First-principles data

Ga2Sc2BN5 (#44)
functional: vdW-DF-C09
remark: doubtful: it includes the strain energy of another functional's geometry
formation energy: -1.1 eV per atom

Ga3Al3P2Sb4 (#156)
functional: DFT-r2SCAN
formation energy: -0.3 eV per atom

β-trisilicon tetranitride (#176)
functional: PET-MAD-S 1.6 (machine-learned potential)
formation energy: -1.3 eV per atom
lab value: formation enthalpy = -828 kJ/mol (powder, 298.15 K, fluorine combustion calorimetry)

PdPtGe (P63mc)
functional: DFT-r2SCAN
formation energy: -0.5 eV per atom

Cd2PbO4 (C2/m)
functional: DFT-PBEsol
formation energy: -1.0 eV per atom

HfIrAg2 (#123)
functional: rev-vdW-DF2
formation energy: -0.2 eV per atom

Ba2YS3 (#164)
functional: DFT (LDA)
formation energy: -2.2 eV per atom

TiTaCo2Si2 (#38)
functional: MACE-MPA-0 (machine-learned potential)
remark: doubtful: it relaxed to a cell whose proportions differ from the given one's by over 8%
formation energy: -0.4 eV per atom

CaNiPd (#74)
functional: PET-OMat-S (machine-learned potential)
formation energy: -0.5 eV per atom

ZrTaAlC (#187)
functional: revTPSS
formation energy: -0.7 eV per atom

Mg3BeSeTe3 (#25)
functional: DFT-HSE06
formation energy: -1.0 eV per atom

Cd2SePo (#122)
functional: rVV10
formation energy: -0.4 eV per atom

MgB2SiO6 (#148)
functional: rSCAN
remark: doubtful: it includes the strain energy of another functional's geometry
formation energy: -2.8 eV per atom

AgSiP (R3m)
functional: r²SCAN+D4
formation energy: -0.1 eV per atom

CaSn2Br6 (#166)
functional: r²SCAN+rVV10
formation energy: -1.5 eV per atom

LiCrSe2 (R3m)
functional: DFT-HSE06
formation energy: -1.1 eV per atom